Crystal	Space group	System	Theory	Remark	Result	experiment
Co5NiSi6	C2/m	-	DFT (r2SCAN)	-	net moment 0.27 μB/atom	-
LiICl2	P6_3/mmc	1 GPa	hybrid DFT (HSE06)	-	change in volume -5.031 %	-
MgGa2Se4	P-42m	-	DFT-PBEsol	doubtful	hole mass (harmonic mean over directions) 0.805 m_e	-
HfZrPtS6	Cm	-	DFT (LDA)	doubtful: it includes the strain energy of another functional's geometry	energy of formation -1.25 eV/atom	-
AlGa4NP4	R3m	-1.5% biaxial strain parallel to (0001)	rMS-RPBEl	-	calculated smallest direct gap 0.410 eV	-
Mn3Ge	Pm-3m	-	DFT-PBEsol	-	bulk modulus 217 GPa	Mn3Ge (hexagonal, P63/mmc): bulk modulus 66 GPa (resonant ultrasound spectroscopy)
Ru13Ir3	P4/mmm	-	hybrid DFT (HSE06)	-	net moment 0.94 μB/atom	-
Rb2Li2ZrS4	P1	-	optB88-vdW	doubtful: it includes the strain energy of another functional's geometry	energy relative to the C222 order with 100% unlike pairs 107.4 meV/atom	-